{"formula": "NbSrSbS6", "sg": "P312, no. 149", "case": "[0001] axis strained by +3%, remaining dimensions unchanged", "xc": "r2SCAN+rVV10+SOC", "calculated direct band gap [eV]": 0.353}
{"formula": "Sn2GeSiS8", "sg": "Cmm2, no. 35", "xc": "MACE-MPA-0 (machine-learned potential)", "atomic volume [A^3/atom]": 21.7}
{"formula": "BiSbTe3", "case": "freestanding sheet, under an in-plane biaxial strain of +2.4%", "xc": "PBEsol+D3(BJ)", "electron affinity (EA) [eV]": 4.57}
{"formula": "SnNiAgO4", "sg": "Imma, no. 74", "xc": "PBE+U", "atomic volume [A^3/atom]": 12.9}
{"formula": "SnZrPb2O6", "sg": "Pmm2, no. 25", "xc": "HSE06@PBE", "calculated band gap [eV]": 3.41}
{"formula": "GeFe2O4", "sg": "Fd-3m", "xc": "PBE", "atomic volume [A^3/atom]": 10.8, "measured": "volume 10.63 Å³/atom (diffraction)"}
{"formula": "GaEu3O", "sg": "Pm-3m, no. 221", "xc": "PW91", "remark": "doubtful", "average DOS within approximately ±0.2 eV of the Fermi level [states/eV per atom]": 0.549, "degree of spin polarisation around E_F [%]": -49.74}
{"formula": "B2 RuAl", "sg": "Pm-3m", "case": "-1% biaxial strain in the (001) plane", "xc": "PBEsol", "average DOS within approximately ±0.2 eV of the Fermi level [states/eV per atom]": 0.776, "avg. Fermi velocity v_F [10⁵ m/s]": 5.654, "ΔE vs. the undeformed cell [meV/atom]": 2.842, "mean in-plane stress (negative in compression) [GPa]": -3.430}